First-principles data

[rev-vdW-DF2] Sn₂CGe (Pm, monoclinic) (remark: doubtful): density of states within about 0.2 eV of the Fermi energy = 0.362 states/eV per atom
[PBE+D3(BJ)] AlGa₃N₂As₂ (P3m1, trigonal), same cell size and shape as Ga₃AlN₂P₂: density of states within about 0.2 eV of the Fermi energy = 0.115 states/eV per atom
[PBE+D3(BJ)] MoSbBr (P-6m2), at 1 GPa: density of states within about 0.2 eV of the Fermi energy = 1.002 states/eV per atom
[LDA] Na2Ti2Sb2O (I4/mmm), +3.6% biaxial strain in the (110) plane, other dimensions held: density of states within about 0.2 eV of the Fermi energy = 0.593 states/eV per atom, max. atomic spin moment ms = 0.000 μ_B
[rev-vdW-DF2] Pt₂LiGe (Fm3̄m, cubic): density of states within about 0.2 eV of the Fermi energy = 0.587 states/eV per atom, mean Fermi velocity ⟨vF⟩ = 5.340 10⁵ m/s
[rSCAN] CoAl4 (C2/m), at 10 GPa: density of states within about 0.2 eV of the Fermi energy = 0.350 states/eV per atom
[LDA] NbZrN₂ (P4/mmm, tetragonal): density of states within about 0.2 eV of the Fermi energy = 0.444 states/eV per atom
[PBE] FeYTe₃ (Pm3̄m, cubic): density of states within about 0.2 eV of the Fermi energy = 1.370 states/eV per atom, spin polarization around the Fermi energy = -58.77 %, max. atomic spin moment ms = 2.260 μ_B
[LDA] VWS₃Te (P3m1, trigonal), same cell size and shape as WMoS₃Te: density of states within about 0.2 eV of the Fermi energy = 0.586 states/eV per atom, max. atomic spin moment ms = 0.047 μ_B
[PBE] α-Sn (Fd-3m): density of states within about 0.2 eV of the Fermi energy = 0.083 states/eV per atom, GH = 20.57 GPa, modulus of elasticity (Hill average) = 51.88 GPa, elastic constant C11 = 55.45 GPa, elastic constant C12 = 26.55 GPa, elastic constant C44 = 26.07 GPa; vs lab value: C11 69 GPa (inelastic neutron scattering), C12 29.3 GPa (gray tin), C44 36.2 GPa (semiconducting form); Sn (tetragonal, I41/amd): shear modulus 18 GPa (298 K); Sn (β (tetragonal), I41/amd): Young's modulus 44 GPa
[optB88-vdW] Ga₄InAsSb₄ (R3m, rhombohedral), under biaxial strain of +1% in the (112̄0) plane: density of states within about 0.2 eV of the Fermi energy = 0.052 states/eV per atom
[LDA] In3Sb (Pmm2), -3.6% biaxial strain in the (100) plane (remark: doubtful): density of states within about 0.2 eV of the Fermi energy = 0.537 states/eV per atom, mean Fermi velocity ⟨vF⟩ = 8.273 10⁵ m/s, strain energy per atom = 18.59 meV atom⁻¹